First-principles data

| formula | space group | system | measured | functional | remark | result |
|---|---|---|---|---|---|---|
| Mg2LaCu2 | I4/mmm | - | - | HSE03 | - | calculated band gap 0.00 eV |
| hexagonal La2O3 | P-3m1 | - | band gap 6.0 eV (indirect, approximate) | DFT-HSE06 | - | calculated band gap 5.26 eV |
| AuInSb2 | Pmm2 | - | - | OFR2 | - | volume 23.7 Å³ per atom |
| LuH2Br | R-3m | - | - | HSE06+D3(BJ) | without LO-TO splitting | highest zone-center phonon 1348 cm⁻¹ |
| Rb2HgF5 | P4/mmm | on the lattice of Cs2HgF5 | - | DFT-HSE06 | - | calculated band gap 0.00 eV |
| tetradymite Bi2Te2S | - | +2.25% [1-100]/[0001] shear strain | - | r²SCAN+rVV10 | without LO-TO splitting | highest zone-center phonon 203 cm⁻¹ |
| InScCu2O2Te2 | P4mm | - | - | DFT-r2SCAN | - | volume 17.8 Å³ per atom |
| CaIr2Ge2 | Fmmm | - | - | DFT-r2SCAN | - | volume 17.9 Å³ per atom |
| Nb2AlSiGe | Imm2 | - | - | DFT-r2SCAN | - | volume 15.9 Å³ per atom |
| SrMg2SbBi | P3m1 | - | - | TM | - | hole mass (harmonic mean over directions) 0.209 m_e |
| AlB4N5 | I-4m2 | - | - | GFN1-xTB (tight binding) | - | volume 6.9 Å³ per atom |
| ZnSe | - | ε_[111] = +3%, uniaxial | unstrained ZnSe (F-43m): volume 22.55 Å³/atom (diffraction) | DFT-r2SCAN | - | volume 23.1 Å³ per atom |
| Hf4AsN2S | P-6m2 | at the lattice parameters of Hf4AuN2S | - | DFT-r2SCAN | - | phonon-limited resistivity at 300 K 44.9 μΩ cm |
| YInSc2Te2 | P4mm | +0.8% biaxial strain in the (001) plane | - | WC | - | density of states within about 0.2 eV of the Fermi level 0.993 states/eV per atom |
| CdBe2S2Se | Imm2 | - | - | vdW-DF3-opt2 | - | formation energy -0.91 eV per atom |
| Ba2GaTaO6 | Fm-3m | - | - | DFT-HSE06 | - | formation energy -2.83 eV per atom |